DFT results

crystal, space group, case, measured, theory, remark, computed energy band gap [eV]
Cu6Pt, R-3, -, -, PBEsol+SOC, -, 0.0
BiMoN3, Ama2, -, -, PBEsol+DMFT, -, 0.9
ordered Al0.5Ga0.5N, P3m1, at 3 GPa, -, HSE06 hybrid DFT, -, 4.3
BaCrF6, R-3m, spins alternating (10-11) planes, -, DFT (PBEsol), -, 0.0
ordered Mo0.5W0.5S1.75Te0.25, P3m1, -, -, rev-vdW-DF2, -, 0.4
In2SeS, P2/m, -, -, GW (G0W0 from r²SCAN), -, 1.2
ordered Ba0.75Ca0.25Te, P4/mmm, -, -, HSE06 hybrid DFT, -, 2.2
Sn3Si, I-42d, -, -, r2SCAN meta-GGA, -, 0.0
BiO6PSr2, Cmc21, on the lattice of Ca2BiPO6, -, HSE06 hybrid DFT, -, 4.5
Bi5S4SbTe5, P3m1, +2% biaxial strain in the (0001) plane, -, SG4, -, 0.2
CdNi6Ta, P4/mmm, -, -, LDA (VWN), -, 0.0
C6H4Br2O2Se, Pc, at 1 GPa, -, MS-B86bl, -, 3.2
cadmium dolomite (Mg0.5Cd0.5CO3), -, -, -, TASK, -, 5.5
AuCo3Hf4, Pm, -, -, HISS, doubtful: it relaxed to a cell whose proportions differ from the given one's by over 8%, 0.0
MnNbTa, Imma, spins ferromagnetic, -, DFT (PBEsol), -, 0.0
copper indium ditelluride, Pmn21, -3% biaxial strain in the (001) plane, unstrained CuInTe2 (I-42d): band gap = 0.96 eV, HSE06 hybrid DFT, -, 0.3